Simulation summary

* BaSe3 [#113], +2.25% biaxial strain in the (001) plane: DFT (r2SCAN) lattice constant a 7.520 Å, lattice constant c 4.222 Å, density 5.205 g/cm³, mean distance to the nearest neighbour 2.646 Å, shortest distance from Ba to its first shell of neighbours 3.419 Å, longest distance from Ba to its first shell of neighbours 4.222 Å; vs experimental value: unstrained BaSe3 (BaS3 type, P-421m): density 5.52 g/cm³ (X-ray powder diffraction); unstrained BaSe3 (P-421m): a = 7.287, c = 4.252 Å (single crystal, single-crystal X-ray diffraction)
* SnGeO4 [P2/c], -2% biaxial strain in the (001) plane: DFT (PBE) lattice constant a 4.526 Å, lattice constant b 5.490 Å, lattice constant c 5.143 Å, density 6.644 g/cm³, mean distance to the nearest neighbour 1.918 Å, shortest distance from Ge to its first shell of neighbours 1.864 Å
* MoN [#194], -2% biaxial strain in the (0001) plane: DFT (PBEsol) lattice constant a 2.773 Å, lattice constant c 11.42 Å, density 9.608 g/cm³, mean distance to the nearest neighbour 2.129 Å, shortest distance from Mo to its first shell of neighbours 2.114 Å, longest distance from Mo to its first shell of neighbours 2.176 Å; vs experimental value: unstrained MoN (hexagonal): density 9.18 g/cm³ (theoretical (full) density)
* LaPdGa6 [#123], -3.6% biaxial strain in the (110) plane: DFT (PBE) lattice constant a 4.459 Å, lattice constant c 7.709 Å, density 7.214 g/cm³, mean distance to the nearest neighbour 2.630 Å, shortest distance from Pd to its first shell of neighbours 2.592 Å, longest distance from Pd to its first shell of neighbours 2.592 Å; vs experimental value: unstrained LaPdGa6 (P4/mmm): a = 4.376, c = 7.923 Å (single crystal, single-crystal X-ray diffraction)